Relaxed structures from a DFT study of Cr on Bi's site in SrBi2Ta2O9 (Cmc21)

They can include metastable forms and reference structures, such as a clean host or a free molecule. Learned potentials proposed many of the starting structures, and made any amorphous part.

A periodic cell (Bi15CrO72Sr8Ta16, charge +2, atomic moments summing to 0.9 μB), relaxed in r2SCAN with forces of up to 0.25 eV/Å left:
112
Lattice="0 0 -11.1166 0 11.1055 -5.5583 12.5713 -2.7764 0" pbc="T T T"
Bi 7.723 9.348 -16.542
O 10.517 8.398 -15.52
O 1.677 8.338 -15.416
O 6.277 8.506 -15.194
O 3.946 7.354 -14.106
Ta 10.466 4.158 -13.98
O 8.615 4.537 -14.023
O 0.011 6.667 -14.045
Ta 2.077 6.941 -14.002
Sr 0.003 9.735 -14.012
Bi 4.989 3.939 -13.508
Bi 7.549 6.698 -13.461
Bi 4.947 9.444 -13.438
O 10.449 2.666 -12.742
O 2.204 5.452 -12.721
O 10.388 8.231 -12.748
O 1.688 2.721 -12.644
O 10.89 5.493 -12.623
O 1.692 8.279 -12.636
O 6.272 5.373 -12.296
O 6.258 8.162 -12.313
O 6.067 2.596 -12.132
O 3.951 9.282 -11.365
O 8.618 0.96 -11.309
O 0.019 4.43 -11.337
O 8.619 6.461 -11.307
O 0.007 9.969 -11.327
Sr 12.553 -1.452 -11.218
Ta 10.444 1.34 -11.229
O 3.882 3.555 -11.168
Ta 1.98 4.141 -11.22
Sr 12.562 4.17 -11.207
Ta 10.469 6.923 -11.243
Ta 2.086 9.713 -11.246
O 4.761 0.668 -10.845
Bi 7.593 4.326 -10.735
Bi 5.014 7.073 -10.697
Cr 4.951 2.196 -10.583
O 10.461 2.832 -9.976
O 10.436 8.389 -9.965
O 2.038 0.013 -9.928
O 10.909 0.035 -9.851
O 1.553 2.798 -9.867
O 2.117 5.592 -9.945
O 1.712 8.358 -9.864
O 10.878 5.597 -9.849
O 6.254 2.788 -9.534
O 6.267 5.572 -9.534
O 6.302 8.369 -9.513
O 3.891 1.979 -8.837
O 8.596 -1.016 -8.674
O 8.609 4.495 -8.596
Ta 10.428 -1.375 -8.463
Ta 2.088 1.411 -8.499
O 12.549 3.911 -8.521
Ta 10.48 4.153 -8.472
O 3.951 7.294 -8.521
O 0.01 1.141 -8.443
Sr 12.553 1.382 -8.41
Sr 12.569 6.931 -8.439
Ta 2.092 6.952 -8.443
Bi 7.573 6.661 -8.003
Bi 5.012 9.487 -7.89
Bi 5.028 4.014 -7.834
Bi 7.648 1.229 -7.748
O 2.224 -0.057 -7.184
O 10.425 2.676 -7.202
O 2.102 5.47 -7.169
O 10.456 8.257 -7.178
O 10.81 -0.062 -7.071
O 1.753 2.726 -7.076
O 10.791 5.483 -7.061
O 1.658 8.264 -7.085
O 6.277 -0.128 -6.842
O 6.309 8.092 -6.77
O 6.344 2.681 -6.692
O 6.329 5.419 -6.723
O 8.602 1.043 -5.804
O 12.544 1.616 -5.768
O 12.556 7.129 -5.768
O 3.903 9.166 -5.817
Sr 0.004 1.383 -5.693
Ta 10.512 1.384 -5.66
O 3.973 3.809 -5.738
Ta 2.112 4.138 -5.67
Sr 12.568 4.156 -5.653
O 8.59 6.744 -5.712
Ta 10.491 6.901 -5.665
Ta 2.098 9.682 -5.673
Bi 4.97 7.083 -5.153
Bi 7.522 -1.251 -5.102
Bi 5.007 1.53 -5.09
Bi 7.524 4.316 -5.094
O 2.121 0.049 -4.396
O 10.458 2.849 -4.399
O 2.101 5.602 -4.384
O 10.865 0.043 -4.304
O 1.684 2.807 -4.309
O 10.844 5.575 -4.283
O 6.246 0.072 -3.965
O 6.262 2.9 -3.919
O 6.245 5.643 -3.928
O 12.567 -1.645 -2.991
O 8.641 -0.972 -3.007
O 3.933 1.766 -3.04
Ta 10.494 -1.391 -2.901
Ta 2.084 1.381 -2.888
Sr 12.568 1.379 -2.886
Bi 7.49 1.12 -2.19
O 2.096 -0.096 -1.618
O 10.89 -0.064 -1.509
O 6.488 -0.436 -1.177

A periodic cell (Bi15CrO72Sr8Ta16, charge +2, atomic moments summing to 0.9 μB), relaxed in r2SCAN with forces of up to 0.11 eV/Å left:
112
Lattice="0 0 -11.1166 0 11.1055 -5.5583 12.5713 -2.7764 0" pbc="T T T"
O 10.389 8.453 -15.547
O 1.673 8.373 -15.406
O 6.274 8.337 -15.104
O 12.534 3.926 -14.102
O 8.59 4.562 -14.108
O 3.919 7.325 -14.089
Ta 10.445 4.199 -14.006
Ta 2.052 6.957 -14.007
Sr 12.565 6.989 -13.994
Bi 7.512 6.711 -13.569
Bi 4.912 9.464 -13.468
Bi 5.074 3.868 -13.445
O 10.426 2.688 -12.754
O 10.464 8.23 -12.754
O 2 5.517 -12.687
O 1.754 2.783 -12.607
O 10.835 5.487 -12.592
O 1.675 8.305 -12.634
O 6.424 2.507 -12.428
O 6.293 5.414 -12.323
O 6.21 8.153 -12.322
O 4.033 4.005 -11.365
O 3.912 9.373 -11.399
O 12.505 1.598 -11.269
O 8.598 6.605 -11.278
O 12.545 7.162 -11.295
Sr 0.009 1.413 -11.195
Ta 10.604 1.443 -11.213
Ta 2.225 4.173 -11.216
Ta 10.482 6.943 -11.219
Sr 0.017 6.968 -11.198
Ta 2.049 9.73 -11.226
Cr 6.814 1.392 -11.003
O 8.484 1.359 -11.042
Bi 7.594 -1.571 -10.742
Bi 7.689 4.488 -10.747
Bi 5.007 7.012 -10.739
O 10.481 2.928 -9.977
O 10.501 8.44 -9.975
O 2.107 0.056 -9.89
O 2.098 5.637 -9.919
O 6.43 0.111 -9.82
O 10.75 0.104 -9.82
O 6.462 2.677 -9.828
O 1.781 2.844 -9.833
O 10.857 5.637 -9.816
O 1.683 8.383 -9.844
O 6.284 5.616 -9.566
O 6.236 8.368 -9.544
O 12.507 -1.574 -8.567
O 8.572 -1.083 -8.513
O 12.548 3.94 -8.495
O 8.613 4.596 -8.546
O 3.924 7.445 -8.454
Ta 10.47 -1.375 -8.433
Ta 2.149 1.428 -8.439
Sr 12.569 1.395 -8.413
Ta 10.481 4.199 -8.423
Ta 2.062 6.993 -8.422
Sr 12.558 7.006 -8.41
O 3.942 1.766 -8.188
Bi 5.017 3.805 -7.999
Bi 7.532 6.703 -7.945
Bi 4.971 9.456 -7.915
Bi 7.665 1.075 -7.845
O 10.409 2.684 -7.202
O 2.082 5.515 -7.151
O 10.395 8.238 -7.209
O 1.999 -0.033 -7.136
O 1.605 2.759 -7.065
O 1.633 8.319 -7.061
O 10.826 -0.05 -7.041
O 10.85 5.506 -7.03
O 6.249 -0.162 -6.809
O 6.36 2.641 -6.802
O 6.217 5.444 -6.761
O 6.3 8.249 -6.708
O 3.94 3.768 -5.91
O 3.909 9.266 -5.812
O 8.6 0.974 -5.747
Ta 10.481 1.393 -5.651
O 12.539 1.658 -5.72
Ta 2.089 4.145 -5.691
O 8.58 6.605 -5.738
Ta 10.459 6.953 -5.658
O 12.534 7.227 -5.715
Sr 12.562 -1.389 -5.644
Sr 12.559 4.181 -5.633
Ta 2.09 9.734 -5.65
Bi 5.009 1.504 -5.3
Bi 7.499 -1.413 -5.239
Bi 7.526 4.338 -5.219
Bi 4.963 7.011 -5.18
O 10.391 2.884 -4.415
O 2.128 5.594 -4.366
O 2.031 0.062 -4.345
O 1.705 2.821 -4.295
O 10.839 5.636 -4.263
O 10.856 0.094 -4.25
O 6.255 0.026 -4.095
O 6.338 2.76 -4.063
O 6.219 5.584 -3.983
O 8.584 -1.047 -3.136
O 3.953 1.734 -3.045
O 12.518 -1.532 -2.868
Ta 10.449 -1.372 -2.889
Bi 7.611 1.152 -2.857
Ta 2.125 1.423 -2.872
Sr 0.017 4.171 -2.884
O 2.08 -0.041 -1.583
O 10.642 -0.037 -1.445
O 6.561 0.019 -1.191

A periodic cell (Bi15CrO72Sr8Ta16, charge +1, atomic moments summing to 1.8 μB), relaxed in r2SCAN with forces of up to 0.13 eV/Å left:
112
Lattice="0 0 -11.1166 0 11.1055 -5.5583 12.5713 -2.7764 0" pbc="T T T"
O 10.394 8.473 -15.547
O 1.656 8.394 -15.399
O 6.239 8.362 -15.101
O 12.505 3.944 -14.102
O 8.575 4.59 -14.111
O 3.893 7.325 -14.072
Ta 10.428 4.214 -14
Ta 2.033 6.976 -14.006
Sr 12.549 7.01 -13.988
Bi 7.492 6.722 -13.552
Bi 4.91 9.486 -13.474
Bi 5.027 3.916 -13.437
O 10.394 2.701 -12.76
O 10.449 8.234 -12.759
O 1.949 5.535 -12.679
O 1.72 2.795 -12.601
O 10.82 5.498 -12.583
O 1.642 8.318 -12.627
O 6.278 2.489 -12.4
O 6.283 5.407 -12.322
O 6.194 8.169 -12.314
O 3.888 9.367 -11.386
O 12.429 1.605 -11.251
O 3.973 4.034 -11.336
O 8.588 6.627 -11.27
O 12.531 7.192 -11.299
Sr 12.536 -1.324 -11.181
Ta 10.461 1.45 -11.201
Ta 2.159 4.194 -11.21
Sr 12.555 4.177 -11.192
Ta 10.465 6.96 -11.213
Ta 2.03 9.738 -11.222
O 8.44 1.329 -11.118
Cr 6.659 1.421 -10.966
Bi 7.564 -1.516 -10.741
Bi 7.695 4.476 -10.705
Bi 4.988 7.057 -10.712
O 10.432 2.959 -9.976
O 10.485 8.461 -9.977
O 2.086 0.077 -9.89
O 2.037 5.652 -9.907
O 6.343 0.11 -9.785
O 10.702 0.12 -9.807
O 1.742 2.859 -9.828
O 10.858 5.657 -9.812
O 1.653 8.395 -9.837
O 6.539 2.782 -9.654
O 6.279 5.644 -9.562
O 6.22 8.415 -9.531
O 12.497 -1.555 -8.552
O 8.55 -1.091 -8.492
O 12.52 3.948 -8.476
O 8.615 4.664 -8.538
O 3.906 7.434 -8.474
Ta 10.438 -1.361 -8.427
Ta 2.131 1.446 -8.438
Sr 12.54 1.404 -8.422
Ta 10.478 4.213 -8.416
Ta 2.06 7.005 -8.414
Sr 12.545 7.015 -8.404
O 3.932 1.792 -8.242
Bi 5.092 3.784 -8.126
Bi 7.524 6.731 -7.934
Bi 5.002 9.544 -7.892
Bi 7.642 1.108 -7.849
O 10.364 2.695 -7.206
O 10.376 8.246 -7.214
O 2.006 -0.019 -7.135
O 1.602 2.777 -7.059
O 2.074 5.534 -7.135
O 1.62 8.332 -7.054
O 10.805 -0.043 -7.035
O 10.847 5.52 -7.017
O 6.23 -0.151 -6.816
O 6.351 2.654 -6.785
O 6.214 5.456 -6.77
O 6.275 8.257 -6.694
O 3.919 3.759 -5.822
O 3.894 9.302 -5.799
O 8.585 0.98 -5.742
O 12.503 1.677 -5.736
Ta 2.091 4.157 -5.683
O 8.573 6.619 -5.738
Ta 10.446 6.968 -5.654
O 12.525 7.252 -5.721
Ta 2.073 9.758 -5.651
Sr 12.544 -1.367 -5.649
Ta 10.466 1.41 -5.646
Sr 12.549 4.19 -5.626
Bi 4.969 1.579 -5.268
Bi 7.478 -1.361 -5.247
Bi 7.496 4.347 -5.215
Bi 4.956 7.031 -5.194
O 10.371 2.906 -4.418
O 2.09 5.613 -4.358
O 2.014 0.078 -4.346
O 1.648 2.842 -4.285
O 10.829 5.66 -4.256
O 10.849 0.111 -4.244
O 6.238 0.065 -4.08
O 6.299 2.812 -4.032
O 6.203 5.615 -3.987
O 8.576 -1.016 -3.139
O 3.912 1.767 -3.065
O 12.506 -1.536 -2.869
Ta 10.434 -1.354 -2.884
Ta 2.082 1.442 -2.875
Bi 7.59 1.141 -2.78
Sr 12.546 1.418 -2.848
O 2.075 -0.024 -1.584
O 10.638 -0.033 -1.446
O 6.547 -0.069 -1.23

A periodic cell (Bi15CrO72Sr8Ta16, atomic moments summing to 2.7 μB), relaxed in r2SCAN with forces of up to 0.20 eV/Å left:
112
Lattice="0 0 -11.1166 0 11.1055 -5.5583 12.5713 -2.7764 0" pbc="T T T"
O 10.396 8.46 -15.541
O 1.654 8.389 -15.401
O 6.259 8.356 -15.1
O 12.509 3.937 -14.106
O 8.583 4.595 -14.114
O 3.896 7.33 -14.082
Ta 10.431 4.206 -14.001
Ta 2.043 6.972 -14.009
Sr 12.552 6.999 -13.986
Bi 5.04 3.937 -13.457
Bi 7.501 6.748 -13.546
Bi 4.944 9.526 -13.5
O 10.397 2.701 -12.754
O 10.482 8.227 -12.755
O 1.957 5.531 -12.684
O 1.707 2.782 -12.602
O 10.834 5.492 -12.585
O 1.642 8.31 -12.625
O 6.445 2.685 -12.456
O 6.25 5.478 -12.31
O 6.214 8.209 -12.326
O 3.958 3.994 -11.368
O 3.892 9.382 -11.395
O 8.594 6.633 -11.295
O 12.539 7.188 -11.287
Sr 12.525 -1.314 -11.188
Ta 10.374 1.432 -11.199
O 12.428 1.59 -11.245
Sr 12.548 4.145 -11.192
Ta 2.138 4.183 -11.216
Ta 10.464 6.949 -11.214
Ta 2.036 9.728 -11.223
O 8.426 1.285 -11.14
Cr 6.497 1.423 -10.975
Bi 7.57 -1.443 -10.69
Bi 7.635 4.435 -10.732
Bi 5.003 7.082 -10.74
O 10.411 2.942 -9.969
O 10.483 8.45 -9.974
O 2.098 0.07 -9.891
O 2.047 5.639 -9.91
O 10.696 0.106 -9.801
O 1.749 2.847 -9.827
O 10.857 5.646 -9.813
O 1.662 8.384 -9.839
O 6.387 0.055 -9.634
O 6.478 2.818 -9.621
O 6.264 5.653 -9.566
O 6.229 8.424 -9.537
O 12.51 -1.567 -8.56
O 8.566 -1.128 -8.452
O 12.518 3.938 -8.486
O 8.612 4.659 -8.527
O 3.907 7.406 -8.475
Ta 10.454 -1.369 -8.424
Ta 2.127 1.438 -8.436
Sr 12.535 1.402 -8.44
Ta 10.466 4.206 -8.42
Ta 2.07 6.994 -8.418
Sr 12.548 7.007 -8.408
O 3.932 1.786 -8.247
Bi 5.071 3.801 -8.134
Bi 7.52 6.744 -7.951
Bi 7.609 1.102 -7.931
Bi 5.014 9.564 -7.899
O 10.375 2.692 -7.197
O 10.388 8.239 -7.211
O 2.003 -0.026 -7.136
O 1.6 2.768 -7.058
O 2.071 5.524 -7.135
O 1.624 8.323 -7.055
O 10.824 -0.051 -7.031
O 10.858 5.513 -7.02
O 6.225 -0.117 -6.789
O 6.335 2.659 -6.804
O 6.218 5.467 -6.775
O 6.282 8.273 -6.703
O 3.91 3.751 -5.801
O 8.584 6.599 -5.751
O 3.899 9.307 -5.79
O 8.594 0.962 -5.721
O 12.509 1.668 -5.723
Ta 2.084 4.152 -5.678
Ta 10.45 6.96 -5.658
O 12.531 7.253 -5.722
Ta 2.074 9.751 -5.654
Sr 12.547 -1.376 -5.637
Ta 10.454 1.399 -5.648
Sr 12.551 4.175 -5.631
Bi 4.985 1.571 -5.295
Bi 7.498 -1.311 -5.223
Bi 7.504 4.351 -5.237
Bi 4.976 7.042 -5.208
O 10.373 2.896 -4.412
O 2.093 5.613 -4.359
O 2.029 0.074 -4.346
O 1.65 2.834 -4.277
O 10.839 5.652 -4.259
O 10.852 0.097 -4.24
O 6.232 0.075 -4.054
O 6.311 2.802 -4.061
O 6.222 5.617 -3.997
O 8.572 -1.042 -3.112
O 3.923 1.774 -3.029
O 12.512 -1.552 -2.868
Ta 10.426 -1.358 -2.884
Ta 2.092 1.437 -2.876
Sr 12.532 1.41 -2.828
Bi 7.569 1.221 -2.744
O 2.084 -0.033 -1.586
O 10.639 -0.041 -1.445
O 6.435 -0.021 -1.233

A periodic cell (Bi15CrO72Sr8Ta16, charge +2, atomic moments summing to 0.9 μB), relaxed in r2SCAN with forces of up to 0.14 eV/Å left:
112
Lattice="0 0 -11.1166 0 11.1055 -5.5583 12.5713 -2.7764 0" pbc="T T T"
O 10.369 8.488 -15.554
O 1.661 8.395 -15.403
O 6.244 8.377 -15.113
O 12.508 3.952 -14.106
O 8.575 4.601 -14.116
O 3.896 7.333 -14.073
Ta 10.428 4.217 -14.002
Ta 2.028 6.98 -14.001
Sr 12.552 7.018 -13.994
Bi 7.489 6.724 -13.569
Bi 4.891 9.468 -13.461
Bi 5.037 3.909 -13.448
O 10.389 2.706 -12.765
O 10.433 8.239 -12.762
O 1.947 5.542 -12.679
O 1.728 2.803 -12.607
O 10.814 5.501 -12.584
O 1.647 8.327 -12.629
O 6.219 2.419 -12.321
O 6.309 5.374 -12.336
O 6.184 8.153 -12.31
O 3.891 9.383 -11.385
O 12.424 1.607 -11.254
O 3.988 4.06 -11.344
O 8.581 6.633 -11.263
O 12.523 7.19 -11.298
Sr 12.546 -1.322 -11.177
O 8.412 1.31 -11.154
Ta 10.478 1.457 -11.203
Ta 2.178 4.195 -11.21
Sr 12.556 4.184 -11.193
Ta 10.48 6.966 -11.218
Ta 2.032 9.744 -11.221
Cr 6.671 1.463 -10.931
Bi 7.571 -1.566 -10.801
Bi 7.747 4.543 -10.716
Bi 4.971 7.025 -10.681
O 10.407 2.963 -9.983
O 10.486 8.468 -9.982
O 2.086 0.077 -9.883
O 6.323 0.144 -9.888
O 2.03 5.653 -9.911
O 10.686 0.131 -9.811
O 1.753 2.859 -9.831
O 10.841 5.659 -9.815
O 1.655 8.399 -9.84
O 6.565 2.727 -9.734
O 6.287 5.632 -9.563
O 6.219 8.399 -9.531
O 12.48 -1.545 -8.559
O 8.54 -1.051 -8.488
O 12.51 3.956 -8.484
O 8.606 4.659 -8.532
O 3.911 7.404 -8.484
Ta 10.433 -1.354 -8.43
Sr 12.542 1.406 -8.434
Ta 2.14 1.451 -8.435
Ta 10.475 4.214 -8.414
Ta 2.057 7.01 -8.42
Sr 12.546 7.013 -8.402
O 3.932 1.792 -8.205
Bi 5.015 3.839 -7.958
Bi 7.526 6.713 -7.924
Bi 5.001 9.549 -7.889
Bi 7.689 1.097 -7.781
O 10.364 2.692 -7.21
O 10.373 8.25 -7.219
O 1.985 -0.01 -7.128
O 1.595 2.785 -7.064
O 2.057 5.54 -7.14
O 1.626 8.339 -7.06
O 10.806 -0.034 -7.035
O 10.83 5.525 -7.016
O 6.24 -0.162 -6.815
O 6.355 2.66 -6.759
O 6.203 5.461 -6.744
O 6.276 8.248 -6.694
O 3.921 3.799 -5.893
O 3.898 9.308 -5.803
Sr 12.55 -1.368 -5.659
O 8.589 0.987 -5.745
O 12.513 1.687 -5.732
Ta 2.068 4.168 -5.686
O 8.559 6.651 -5.727
O 12.518 7.254 -5.717
Ta 10.486 1.415 -5.644
Sr 12.548 4.209 -5.629
Ta 10.444 6.973 -5.649
Ta 2.077 9.762 -5.648
Bi 7.473 -1.429 -5.274
Bi 5.002 1.532 -5.239
Bi 7.498 4.336 -5.176
Bi 4.938 7.042 -5.18
O 10.371 2.914 -4.424
O 2.101 5.614 -4.358
O 2.002 0.08 -4.341
O 1.668 2.845 -4.291
O 10.824 5.667 -4.255
O 10.852 0.122 -4.244
O 6.261 0.037 -4.102
O 6.306 2.804 -3.999
O 6.18 5.612 -3.97
O 8.583 -1.015 -3.156
O 3.925 1.746 -3.063
O 12.501 -1.522 -2.867
Ta 10.463 -1.36 -2.886
Ta 2.096 1.443 -2.872
Bi 7.653 1.028 -2.78
Sr 12.556 1.422 -2.844
O 2.066 -0.015 -1.58
O 10.619 -0.028 -1.451
O 6.556 -0.122 -1.269

A periodic cell (Bi15CrO72Sr8Ta16, charge +2, atomic moments summing to 0.9 μB), relaxed in r2SCAN with forces of up to 0.20 eV/Å left:
112
Lattice="0 0 -11.1166 0 11.1055 -5.5583 12.5713 -2.7764 0" pbc="T T T"
O 10.493 8.415 -15.519
O 1.738 8.353 -15.405
O 6.312 8.554 -15.201
O 0.059 6.68 -14.075
O 3.994 7.358 -14.088
Ta 10.501 4.176 -13.978
O 8.658 4.564 -14.001
Ta 2.114 6.955 -14.001
Sr 0.054 9.752 -13.998
Bi 5.075 4.078 -13.685
Bi 7.619 6.707 -13.482
Bi 4.99 9.455 -13.432
O 10.548 2.681 -12.728
O 2.206 5.461 -12.716
O 10.4 8.234 -12.736
O 1.77 2.723 -12.616
O 10.937 5.498 -12.61
O 1.723 8.271 -12.612
O 6.126 2.612 -12.371
O 6.323 5.395 -12.345
O 6.31 8.181 -12.301
O 3.98 9.328 -11.356
O 8.657 0.972 -11.336
O 0.097 4.385 -11.267
O 8.658 6.452 -11.316
O 0.002 9.956 -11.283
Ta 10.476 1.349 -11.22
Sr 0.055 1.363 -11.168
O 4.019 3.716 -11.244
Ta 2.071 4.161 -11.208
Sr 0.025 6.927 -11.196
Ta 10.539 6.932 -11.226
Ta 2.117 9.704 -11.218
Bi 7.757 -1.682 -10.992
O 4.474 0.911 -11.029
Cr 5.123 2.334 -10.916
Bi 7.705 4.423 -10.75
Bi 5.05 7.069 -10.695
O 10.499 2.846 -9.972
O 10.458 8.405 -9.955
O 2.082 0.016 -9.871
O 2.178 5.609 -9.937
O 10.923 0.056 -9.84
O 1.771 2.793 -9.821
O 10.903 5.601 -9.832
O 1.722 8.353 -9.844
O 6.247 2.764 -9.679
O 6.334 5.61 -9.575
O 6.325 8.392 -9.515
O 8.631 -0.957 -8.645
O 8.649 4.52 -8.607
O 12.551 -1.614 -8.469
Ta 10.528 4.16 -8.452
O 0.012 6.684 -8.504
O 3.989 7.321 -8.517
Ta 10.487 -1.367 -8.441
Ta 2.179 1.41 -8.421
Sr 0.03 4.149 -8.421
Ta 2.136 6.967 -8.423
Sr 0.043 9.724 -8.412
O 3.974 1.814 -8.263
Bi 7.591 6.676 -7.99
Bi 5.055 9.534 -7.897
Bi 7.741 1.182 -7.771
Bi 5.018 3.914 -7.84
O 10.438 2.675 -7.198
O 2.138 5.471 -7.166
O 10.498 8.254 -7.175
O 2.096 -0.08 -7.134
O 1.706 8.277 -7.062
O 10.854 -0.051 -7.046
O 1.669 2.741 -7.043
O 10.84 5.484 -7.044
O 6.349 -0.141 -6.836
O 6.353 8.139 -6.767
O 6.428 2.698 -6.736
O 6.325 5.424 -6.743
O 8.642 1.031 -5.811
O 3.983 3.774 -5.79
O 3.953 9.209 -5.805
Sr 0.034 1.373 -5.668
Ta 2.118 4.141 -5.668
O -0.001 4.444 -5.731
O 8.627 6.716 -5.732
Ta 10.521 6.922 -5.653
Ta 2.145 9.723 -5.651
O 0.023 9.93 -5.736
Ta 10.554 1.396 -5.645
Sr 0.039 6.965 -5.634
Bi 5.062 1.523 -5.163
Bi 7.567 4.339 -5.194
Bi 5.013 7.133 -5.175
Bi 7.555 -1.277 -5.145
O 2.125 0.035 -4.363
O 10.454 2.866 -4.389
O 2.176 5.603 -4.375
O 10.898 0.063 -4.28
O 1.705 2.82 -4.29
O 10.88 5.595 -4.268
O 6.308 0.075 -3.984
O 6.305 2.933 -4.021
O 6.301 5.66 -3.96
O 3.971 1.778 -3.114
O 8.683 -0.963 -2.972
O 0.029 1.154 -2.973
Ta 10.55 -1.383 -2.883
Ta 2.145 1.398 -2.882
Sr 0.046 4.166 -2.855
Bi 7.605 1.069 -2.305
O 2.126 -0.079 -1.6
O 10.937 -0.056 -1.489
O 6.516 -0.365 -1.171
